| Crystal | Symmetry | Case | Method | Remark | Result | experimental value |
|---|---|---|---|---|---|---|
| AsSb3Se3Te3 | R3m | - | rev-vdW-DF2 | doubtful: it includes the strain energy of another functional's geometry | formation enthalpy -0.1 eV atom⁻¹ | - |
| NaCl-type gallium mononitride | - | (001) in-plane biaxial strain of -3% | DFT-LDA | - | elastic strain energy 23.61 meV atom⁻¹; average in-plane stress (tensile positive) -14.60 GPa | - |
| wurtzite cadmium(II) selenide | P63mc | in the unit cell of CdS | Stillinger-Weber (force field) | without LO-TO splitting | highest-frequency Γ mode without LO–TO splitting 285 cm⁻¹ | - |
| rock-salt PbSe | Fm-3m | - | HSE | - | computed VBM–CBM gap 0.9 eV | band gap = 0.28 eV (cubic) |
| ordered Ge0.25Si0.75 | C2/m | -0.75% [100] uniaxial strain | GFN1-xTB (tight binding) | - | elastic strain energy 0.517 meV atom⁻¹; uniaxial stress σ (positive in tension) -0.982 GPa | - |
| ordered TiSi0.5Ge1.5 | C2221 | - | MACE-MPA-0 (machine-learned potential) | - | ΔE relative to the C2 configuration -6.800 meV atom⁻¹ | - |
| Cs2LiCoF6 | R-3m | +2% biaxial strain in the (0001) plane | GGA-PBE | - | magnetization M 0.4 μB/atom | - |
| SnGeSi6 | Amm2 | +1.6% uniaxial strain along [010], other dimensions held | r²SCAN | - | elastic strain energy 2.894 meV atom⁻¹; uniaxial stress σ (positive in tension) 2.639 GPa | - |
| TlGaSeTe | P42/mcm | - | PBE0@PBE | - | computed VBM–CBM gap 1.1 eV | - |
| trigonal elemental selenium | P3221 | -3.6% equibiaxial strain in (10-10), other strain components zero | HSE06@PBE | - | computed E_g^dir 1.194 eV | unstrained Se (P3221): smallest direct gap = 1.95 eV (at an unstated temperature) |
| MgSnTa2O8 | Amm2 | (010) in-plane biaxial strain of +1% | r²SCAN | - | electron effective mass 1.12 m_e | - |
| Ti4RhAl7 | Pmmm | - | GGA-PBE | - | atomic volume 16 Å³ per atom | - |
| Cd5Hg2SeTe6 | Imm2 | (001) in-plane biaxial strain of +2% | PET-OMAD-S+D3(BJ) (machine-learned potential) | - | elastic strain energy 2.441 meV atom⁻¹; average in-plane stress (tensile positive) 0.607 GPa | - |
| In7P5As2 | C2 | C2-ordered, unlike-pair fraction 48% | PET-OMAD-S (machine-learned potential) | - | atomic volume 26 Å³ per atom | - |
| GaAlN2 | P3m1 | P3m1 order with 50% unlike pairs | PET-MAD-S 1.6 (machine-learned potential) | - | energy measured from that of the P3m1 ordering with an unlike-pair fraction of 25% -0.835 meV atom⁻¹ | - |
| LaYAl2O6 | R32 | - | GGA-PBE | - | computed E_g^dir 4.636 eV | - |